chalcopyrite CuGaSe2 / GGA-PBEsol / V/N 22 A^3/atom [measured: volume 21.76 Å³/atom (293 K, diffraction)]
MnCo3 (#123) / MEAM (force field) / V/N 11 A^3/atom